{"formula": "AlO3Sc", "sg": "#8", "case": "-2.4% uniaxial strain along [100]", "xc": "LAK", "remark": "doubtful", "hole conductivity effective mass (directional harmonic mean) [m0]": 1.570}
{"formula": "Au2Pt", "sg": "#139", "xc": "PBE", "atomic volume [Å³ per atom]": 17.1}
{"formula": "I2Sr", "sg": "#62", "case": "+0.75% uniaxial strain along [100]", "xc": "PBE", "lattice constant a [angstrom]": 12.67, "cell length b [angstrom]": 5.025, "cell length c [angstrom]": 8.504, "mass density [g/cm3]": 4.189, "mean nearest-neighbour (NN) spacing [angstrom]": 3.354, "minimum distance from Sr to its nearest neighbors [angstrom]": 3.328, "measured": "I2Sr (Pnma): a = 12.328, b = 4.92, c = 8.384 Å (diffraction, on the paper's own axes); unstrained I2Sr (Pbca): density = 4.55 g/cm³"}
{"formula": "HfMoS2Te2", "sg": "#156", "xc": "LDA", "calculated electronic band gap [eV]": 0.00}
{"formula": "AlO3Y", "sg": "#156", "case": "+2% biaxial strain in the (0001) plane, other dimensions held", "xc": "PBE", "energy relative to the unstrained structure [meV/atom]": 10.25, "average in-plane stress (tensile positive) [GPa]": 6.454}
{"formula": "CSi", "sg": "#44", "xc": "PBE", "ΔEf [eV/atom]": 0.43, "measured": "CSi (phase not stated): formation enthalpy = -65.3 kJ/mol (298 K, marked uncertain)"}
{"formula": "Sn3C2Ge", "sg": "P3m1", "xc": "r²SCAN", "DOS within ~0.4 eV of EF [states/eV per atom]": 0.140}
{"formula": "PbO", "case": "sheet, +2.4% uniaxial strain in its plane, at right angles to a shortest lattice vector", "xc": "HSE03", "calculated smallest direct gap [eV]": 3.502}